DFT results

A neutral palladium-site vacancy (14-fold site) in Zr3Pd2Zn [#99] (24-site supercell) was studied in r2SCAN+SOC, where its density of states within about 0.4 eV of the Fermi level equals 0.778 states/eV per atom.
The neutral copper interstitial in tin dichloride [#12] (27-site supercell) was studied in BEEF-vdW, where its calculated widest gap near the Fermi level equals 0.810 eV and its calculated gap between filled and empty levels equals 0.166 eV. In experiments on undoped SnCl2 (Pnma), the band gap is 3.9 eV (300 K, diffuse reflectance).